Calculated properties

Experiment gives Cu (Fm-3m) a bulk modulus of 137.1 GPa (300 K, ultrasonic pulse-echo). According to PBEsol, fcc Cu has a bulk elastic modulus of 169 GPa.
At the r2SCAN+rVV10 level, tetragonal HgSnAs₂ (#115) shows a formation energy from the elements of -0.01 eV per atom.